Nb2Ni in I4/mcm by LDA -> electronic density of states near the Fermi level (within about 0.4 eV) 1.087 states/eV per atom
GaAl2N3 in P-3m1 by HSE06 -> calculated electronic band gap 4.30 eV; vs measured: GaAl2N3 (alloy, P63mc): band gap 4.87 eV (film, optical transmittance and reflectance)
NaInP2Se3S3 in P1 by rVV10 -> lowest q = 0 optical phonon frequency ν_opt (minus sign if imaginary) 33.69 1/cm
AlGa3C2O2 in Fmm2 by PBEsol -> formation energy from the elements -0.77 eV atom⁻¹